Within optB88-vdW, In3Al3N2As4 [P3m1] is found to have a volume of 21.5 Å³ per atom.
Within GGA-PBEsol, intermetallic YPd$_{5}$Al$_{2}$ [I4/mmm, tetragonal] (20 GPa) is found to have a volume of 13.9 Å³ per atom.
the calcium lead tin telluride CaPbSn$_{2}$Te$_{4}$ [Imma, orthorhombic] (Imma ordered phase, 62% dissimilar pairs) was studied in GGA-PBEsol, where its volume equals 32.1 Å³ per atom.
Within vdW-DF-C09, the zinc telluride ZnTe [P6$_{3}$/mmc, hexagonal] (2 GPa) is found to have a volume of 27.4 Å³ per atom. Experiment gives ZnTe (F-43m) at ambient pressure a volume of 28.08 Å³/atom (diffraction).
Within HISS, the neptunium rhodium germanide NpRh$_{2}$Ge$_{2}$ [I4/mmm, tetragonal] is found to have a volume of 17.8 Å³ per atom.
PdPbS [Pca21] was studied in BEEF-vdW, where its volume equals 22.1 Å³ per atom.
Within r²SCAN, CGe$_{2}$Si$_{5}$ [Pmm2, orthorhombic] is found to have a volume of 17.8 Å³ per atom.
the strontium cobalt oxide SrCo$_{3}$O$_{4}$ [P4/mmm, tetragonal] was studied in GGA-PBEsol (remark: doubtful), where its volume equals 12.7 Å³ per atom.
Within LDA, S [P$\bar{1}$, triclinic] (1 GPa) is found to have a volume of 22.2 Å³ per atom. When S (Fddd) at ambient pressure is measured, the volume is 26.15 Å³/atom (293 K, diffraction).
Y2Ni3MnGe4 [P-4m2] was studied in MACE-MPA-0 (machine-learned potential), where its volume equals 16.6 Å³ per atom.
intermetallic BaMgIn$_{3}$ [I$\bar{4}$m2, tetragonal] (under uniaxial strain of +1.5% in the [100] direction) was studied in BEEF-vdW, where its volume equals 31.2 Å³ per atom.
C$_{26}$H$_{16}$O$_{2}$ [P2$_{1}$/c, monoclinic] ((010) biaxial strain, ε = +2%) was studied in r²SCAN+D3(BJ), where its volume equals 9.8 Å³ per atom. Experimentally, unstrained C26H16O2 (P21/c) has a volume of 10.26 Å³/atom (296 K, diffraction).
Within GGA-PBEsol, intermetallic Pd$_{5}$SnPb [P4/mmm, tetragonal] (under uniaxial strain of -1% in the [001] direction) is found to have a volume of 17.4 Å³ per atom.
Within PET-OMat-S (machine-learned potential), Cu5Co7 [P3m1] is found to have a volume of 11.2 Å³ per atom.
Within r²SCAN, In2O3 [Cmc21] is found to have a volume of 19.4 Å³ per atom. In the lab, In2O3 (R-3c) shows a volume of 12.61 Å³/atom (diffraction).
Within GGA-PBEsol, Mg$_{4}$BC [P3m1, trigonal] is found to have a volume of 14.7 Å³ per atom.
Within r²SCAN, the calcium iron nickel silicide CaFeNiSi$_{2}$ [F222, orthorhombic] is found to have a volume of 15.0 Å³ per atom.
Within PET-OMat-S (machine-learned potential), Sr2CoGe [R3m] (-2% uniaxial strain along [0001]) is found to have a volume of 30.8 Å³ per atom.
Ta$_{2}$Pd$_{2}$GeSi [Pmc2$_{1}$, orthorhombic] was studied in r²SCAN, where its volume equals 15.3 Å³ per atom.
Nb$_{3}$WC$_{2}$N$_{2}$ [P3m1, trigonal] was studied in SCAN, where its volume equals 10.6 Å³ per atom.
intermetallic Ta$_{4}$NbGa$_{3}$ [I4/mmm, tetragonal] was studied in LDA, where its volume equals 16.1 Å³ per atom.
Within r²SCAN, YIrGe2 [Cmcm] (at 3 GPa) is found to have a volume of 18.9 Å³ per atom.
Sn2N2Se [P63/mmc] was studied in LDA, where its volume equals 15.9 Å³ per atom.
intermetallic Mn$_{3}$Pt$_{2}$Pd$_{5}$ [P4/mmm, tetragonal] was studied in optPBE-vdW, where its volume equals 15.3 Å³ per atom.
Within r²SCAN, the ruthenium chromium arsenide RuCrAs$_{2}$ [Pmc2$_{1}$, orthorhombic] (remark: doubtful) is found to have a volume of 15.7 Å³ per atom.
HfZr4MoSi4 [P4/m] was studied in BEEF-vdW, where its volume equals 17.8 Å³ per atom.
Within PET-MAD-S 1.6 (machine-learned potential), ZrMoCN [R3m, rhombohedral] is found to have a volume of 11.3 Å³ per atom.
MgAl2O4 [Cmcm] (+3.6% biaxial strain in the (001) plane) was studied in r²SCAN, where its volume equals 9.0 Å³ per atom. In experiments on unstrained MgAl2O4 (Fd-3m), the volume is 9.45 Å³/atom (diffraction).
Within GGA-PBEsol, ZrCr6Ge6 [P6/mmm] (-1.5% uniaxial strain along [0001]) is found to have a volume of 13.5 Å³ per atom.
intermetallic Sc$_{4}$CoCu$_{2}$Ga [R$\bar{3}$m, rhombohedral] ((10$\bar{1}$0) biaxial strain, ε = -1.2%) was studied in r²SCAN, where its volume equals 16.6 Å³ per atom.
C$_{6}$H$_{12}$O$_{6}$Re$_{2}$S$_{2}$ [P$\bar{1}$, triclinic] (8 GPa) was studied in LDA, where its volume equals 8.0 Å³ per atom. As measured, C6H12O6Re2S2 (P-1) at ambient pressure has a volume of 11.32 Å³/atom (173 K, diffraction).
Within HSE, intermetallic AgCd$_{5}$ [I4/mcm, tetragonal] is found to have a volume of 22.5 Å³ per atom.